Computed values

| Formula | Symmetry | Theory | Result | expt. |
|---|---|---|---|---|
| BiS₂ | C2/m | strained cells' stresses (r2SCAN+rVV10) | longitudinal elastic constant supplied to AMSET 66 GPa | - |
| La₃GdO | Pm3̄m | r²SCAN | density 6.97 g/cm^3; energy above the lowest-energy combination of other phases 13 meV/atom; cohesive energy per atom 4.96 eV atom⁻¹; DOS at the Fermi level 0.79 per eV per atom | - |
| alpha-Fe₂SiO₄ | - | r2SCAN+U | B0 138 GPa | bulk modulus 138 GPa (α, 298 K, adiabatic) |
| ilmenite-type NaNbO3 | R-3 | HSE06+D3 | volume per atom 12.3 Å^3/atom | volume 12.83 Å³/atom (diffraction) |
| YPdPt₄Al₂ | I4/mmm | r²SCAN | magnetization M 0.00 μ_B/atom | - |
| ordered Ta₀.₅Nb₀.₅C | C2/m | r²SCAN | energy width of the hyperbolic regime 0.00 eV; C* (CIE L*C*h) 19; CIE 1976 lightness (L*) 74; a* value 4; b* (yellowness/blueness) 18.6; plasma energy (minimum over polarisation directions) 7.35 eV | - |
| AgZnGaSe₃ | C222₁ | r²SCAN | electronic part of the relative permittivity at the r²SCAN level 7.37 | - |
| Ca₂CdAs₂ | Cmc2₁ | ensemble Monte Carlo (on r2SCAN's valleys corrected by HSE06) | drop in electron drift velocity from its peak to its value at twice the peak field 10 %; peak drift velocity vp of electrons 1.04 10⁷ cm/s; field E at which electron vd reaches 90% of v_max 20 kV/cm; electron drift mobility in the field direction from Monte Carlo simulation 590 cm²/(V s); average energy per electron in an electric field of 100 kV/cm 0.423 eV; electron v_avg from x = 0 to 50 nm under an applied field of 100 kV/cm 1.88 10⁷ cm/s | - |